DFT results

When pyrite-type RuS2 (Pa-3) is calculated with HSE06, the optical permittivity ε_opt is 11.8, the index of refraction (n) is 3.43, the optical birefringence is 0.000, the normal-incidence reflectivity from ε_∞ is 0.301 and the optical polarizability is 8.34 Å³ per formula unit. When TaSrF7 (P2_1/m) is calculated with r2SCAN, the optical permittivity ε_opt is 2.39, the ionic dielectric constant ε_ion is 5.87, the index of refraction (n) is 1.55, the optical birefringence is 0.027, the normal-incidence reflectivity from ε_∞ is 0.046 and the optical polarizability is 8.91 Å³ per formula unit. We ran HSE06 on CuCaO2 (Cmmm) and found that its optical permittivity ε_opt is 4.62, its index of refraction (n) is 2.15, its optical birefringence is 0.378, its normal-incidence reflectivity from ε_∞ is 0.133 and its optical polarizability is 6.12 Å³ per formula unit. We ran r2SCAN on La2O2(SeO4) (C2/c) and found that its optical permittivity ε_opt is 3.84, its ionic dielectric constant ε_ion is 10.9, its index of refraction (n) is 1.96, its optical birefringence is 0.058, its normal-incidence reflectivity from ε_∞ is 0.105 and its optical polarizability is 15.0 Å³ per formula unit. When FeBaKO3 (Cmce) is calculated with HSE06, the optical permittivity ε_opt is 3.38, the index of refraction (n) is 1.84, the optical birefringence is 0.044, the normal-incidence reflectivity from ε_∞ is 0.087 and the optical polarizability is 11.3 Å³ per formula unit. When TcP3 (Pnma) is calculated with r2SCAN, the optical permittivity ε_opt is 18.7, the ionic dielectric constant ε_ion is 11.5, the index of refraction (n) is 4.32, the optical birefringence is 0.318, the normal-incidence reflectivity from ε_∞ is 0.390 and the optical polarizability is 12.6 Å³ per formula unit. In the lab, MgSiO3 (Pbca) shows an electronic permittivity of 2.66 (along c, 60 K, polarised infrared reflectance), a refractive index of 1.659 (enstatite, at 589 nm, mean index) and a size of the birefringence of 0.009 (enstatite (orthorhombic)). When orthoenstatite MgSiO3 is calculated with HSE06, the optical permittivity ε_opt is 2.69, the index of refraction (n) is 1.64, the optical birefringence is 0.008, the normal-incidence reflectivity from ε_∞ is 0.059 and the optical polarizability is 4.47 Å³ per formula unit. When ZnTeO4 (Pnc2) is calculated with HSE06, the optical permittivity ε_opt is 4.13, the index of refraction (n) is 2.03, the optical birefringence is 0.053, the normal-incidence reflectivity from ε_∞ is 0.116 and the optical polarizability is 8.07 Å³ per formula unit. We ran r2SCAN+U and HSE06 on Li2CrCl4 (C2/m) and found that its optical permittivity ε_opt is 2.96, its index of refraction (n) is 1.72, its optical birefringence is 0.065, its normal-incidence reflectivity from ε_∞ is 0.070, its optical polarizability is 13.1 Å³ per formula unit and its wavenumber of the highest-lying longitudinal polar phonon is 372 1/cm. When BaCrF6 (C2/m) is calculated with r2SCAN+U and HSE06 (remark: has imaginary modes), the optical permittivity ε_opt is 2.54, the index of refraction (n) is 1.59, the optical birefringence is 0.054, the normal-incidence reflectivity from ε_∞ is 0.052, the optical polarizability is 9.01 Å³ per formula unit and the wavenumber of the highest-lying longitudinal polar phonon is 708 1/cm. When ScAgGeS3 (Cmcm) is calculated with r2SCAN (remark: has imaginary modes), the optical permittivity ε_opt is 9.94, the index of refraction (n) is 3.15, the optical birefringence is 0.215, the normal-incidence reflectivity from ε_∞ is 0.269, the optical polarizability is 22.6 Å³ per formula unit and the wavenumber of the highest-lying longitudinal polar phonon is 370 1/cm. We ran HSE06 on RbBe2B2O4(BO3) (Pmn21) and found that its optical permittivity ε_opt is 2.38, its index of refraction (n) is 1.54, its optical birefringence is 0.064, its normal-incidence reflectivity from ε_∞ is 0.045 and its optical polarizability is 11.2 Å³ per formula unit.